Simulation summary

Task: estimate the r2SCAN+rVV10 result for trigonal AsO$_{6}$PbSb (P-31c, no. 163) ((0001) biaxial strain, ε = +2.4%) (remark: doubtful: it includes the strain energy of another functional's geometry).
Answer: total energy per atom referenced to zero strain 22.53 meV atom⁻¹

Q: What does SevenNet-0+D3(BJ) (machine-learned potential) give for monoclinic Ga$_{8}$S$_{2}$Se$_{3}$Te$_{3}$ (Cm, no. 8)?
A: The lowest zone-center optical phonon frequency (negative if imaginary) is 15.98 cm⁻¹.

Task: estimate the PBEsol result for tetragonal Ba$_{2}$O$_{6}$SnTi (P4/mmm, no. 123) (remark: doubtful: it includes the strain energy of another functional's geometry).
Answer: ΔH$_{f}$ -2.73 eV atom⁻¹

Task: estimate the LDA result for L10 PtPd (P4/mmm) (-0.75% biaxial strain in the (001) plane).
Answer: DOS near E$_{F}$ (about ±0.2 eV) 1.918 states/eV per atom and mean carrier speed at the Fermi energy 3.266 10⁵ m/s

Q: What does PBE give for monoclinic FeNi$_{2}$Pt (C2/m, no. 12)?
A: The magnetic moment is 1.12 μB/atom.

Task: estimate the PBE result for Ga2PAs (R3m) (R3m order with 12% unlike pairs).
Answer: average volume per atom 22.3 Å3/atom

Q: What does PBEsol give for GeO2 (C2221) (-2% biaxial strain in the (001) plane)?
A: The conduction-band effective mass is 0.47 m_e.

Q: What does PBE give for Bi2FeAlO6 (R3) (remark: not the ground state)?
A: The lowest zone-center optical phonon frequency (negative if imaginary) is 78.80 cm⁻¹.

Q: What does optB88-vdW give for rhombohedral C$_{6}$SiTa$_{5}$V$_{2}$ (R3m, no. 160)?
A: The DOS near E$_{F}$ (about ±0.4 eV) is 0.476 states/eV per atom.

Q: What does PBEsol give for tetragonal ordered Zr$_{0.5}$Ti$_{0.5}$Se$_{2}$ (P-4m2, no. 115)?
A: The average volume per atom is 21.9 Å3/atom.
In the lab, Zr0.5Ti0.5Se2 (P2/m) shows a volume of 23.13 Å³/atom (diffraction).

Task: estimate the SevenNet-l3i5+D3(BJ) (machine-learned potential) result for rhombohedral O$_{4}$ScTlZn (R3m, no. 160).
Answer: average volume per atom 13.4 Å3/atom

Task: estimate the PET-OMAD-S (machine-learned potential) result for monoclinic BIn$_{4}$P$_{5}$ (Cm, no. 8) ((001) biaxial strain, ε = -2%).
Answer: average volume per atom 21.5 Å3/atom

Q: What does LDA give for an atomically thin sheet of AgBiCl$_{4}$ (remark: doubtful)?
A: The harmonic mean of the directional hole effective masses is 1.285 m_e.

Q: What does HSEsol give for monoclinic GeN$_{2}$OSi (P2$_{1}$, no. 4) ((100) biaxial strain, ε = +2.25%) (remark: doubtful: it includes the strain energy of another functional's geometry)?
A: The total energy per atom referenced to zero strain is 19.81 meV atom⁻¹.

Q: What does revPBE give for rhombohedral AuFeSe$_{2}$ (R3m, no. 160)?
A: The magnetic moment is 0.98 μB/atom.

Task: estimate the r2SCAN result for trigonal MgTe$_{3}$Zn$_{2}$ (P3m1, no. 156) ((11-20) biaxial strain, ε = -0.8%).
Answer: lattice strain perpendicular to the (11-20) planes 0.673 %

Q: What does PBE+D3(BJ) give for W2MoS5Se (Cm) (+1% uniaxial strain along [010])?
A: The average volume per atom is 17.9 Å3/atom.

Task: estimate the MACE-MPA-0 (machine-learned potential) result for orthorhombic Ba$_{2}$InS$_{5}$Sb (Cmc2$_{1}$, no. 36).
Answer: average volume per atom 28.0 Å3/atom

Q: What does PBE give for orthorhombic ordered Hf$_{0.4}$Ti$_{0.6}$N (Immm, no. 71)?
A: The DOS near E$_{F}$ (about ±0.2 eV) is 0.368 states/eV per atom.

Task: estimate the PBE result for monoclinic As$_{2}$Ga$_{4}$PSb (Cm, no. 8) (remark: doubtful: the gap is so narrow that the bands may be crossed or inverted).
Answer: calculated min. direct gap 0.022 eV

Q: What does PBE give for trigonal Co$_{2}$IrNi (P3m1, no. 156) ([1-100] axis strained by +1%, remaining dimensions unchanged)?
A: The magnetic moment is 1.08 μB/atom.

Task: estimate the PET-OMAD-S+D3(BJ) (machine-learned potential) result for CaCdBr4 (P2/m) (+3% uniaxial strain along [001], other dimensions held).
Answer: total energy per atom referenced to zero strain 3.170 meV atom⁻¹ and applied uniaxial stress (σ > 0 for tension) 1.175 GPa

Q: What does rev-vdW-DF2 give for monoclinic MnPTe$_{3}$ (C2/m, no. 12)?
A: The ΔH$_{f}$ is 0.00 eV atom⁻¹.

Q: What does PBEsol give for kotulskite (palladium monotelluride) (P6$_{3}$/mmc, no. 194)?
A: The lowest zone-center optical phonon frequency (negative if imaginary) is 75.74 cm⁻¹.

Q: What does PBE+D2 give for an atomically thin sheet of SnI$_{2}$ (stannous iodide) (remark: doubtful: it includes the strain energy of another functional's geometry)?
A: The ΔH$_{f}$ is -0.75 eV atom⁻¹.

Q: What does PBEsol give for an atomically thin sheet of SnTaTe$_{4}$ (biaxial in-plane strain ε = +2%)?
A: The average distance from each atom to its closest neighbor is 2.813 angstrom, the vertical height h between the lowest and highest atoms is 3.402 angstrom, the minimum first-shell distance around Sn is 2.981 angstrom and the distance from tin to the furthest atom in its first coordination sphere is 3.043 angstrom.

Task: estimate the PBE+D3(BJ) result for triclinic NbS$_{8}$TaW$_{2}$ (P1, no. 1) ((100) biaxial strain, ε = -2%) (remark: doubtful: it relaxed to a cell whose proportions differ from the given one's by over 8%).
Answer: DOS near E$_{F}$ (about ±0.4 eV) 0.427 states/eV per atom, total energy per atom referenced to zero strain 12.53 meV atom⁻¹ and mean in-plane normal stress in the tension-positive convention -5.596 GPa

Task: estimate the PBE result for Cd3SiO5 (P4/nmm).
Answer: ΔH$_{f}$ -1.66 eV atom⁻¹

Task: estimate the LDA result for trigonal GaIn$_{2}$Sb$_{3}$ (P3m1, no. 156).
Answer: DOS near E$_{F}$ (about ±0.2 eV) 0.048 states/eV per atom

Task: estimate the LDA result for orthorhombic MgS$_{3}$Zn$_{2}$ (Pmn2$_{1}$, no. 31).
Answer: average volume per atom 20.0 Å3/atom

Q: What does rev-vdW-DF2 give for rhombohedral B$_{2}$FeN$_{3}$ (R32, no. 155)?
A: The unit-cell edge length a is 4.480 angstrom, the lattice parameter c is 18.59 angstrom, the ρ is 3.683 g/cm^3, the average distance from each atom to its closest neighbor is 1.514 angstrom, the minimum first-shell distance around Fe is 1.758 angstrom and the distance from iron to the furthest atom in its first coordination sphere is 1.758 angstrom.

Q: What does PBE+D3(BJ) give for TaWS2Se2 (P3m1) (-2.4% biaxial strain in the (0001) plane, other dimensions held)?
A: The DOS near E$_{F}$ (about ±0.2 eV) is 0.441 states/eV per atom, the total energy per atom referenced to zero strain is 18.82 meV atom⁻¹ and the mean in-plane normal stress in the tension-positive convention is -6.638 GPa.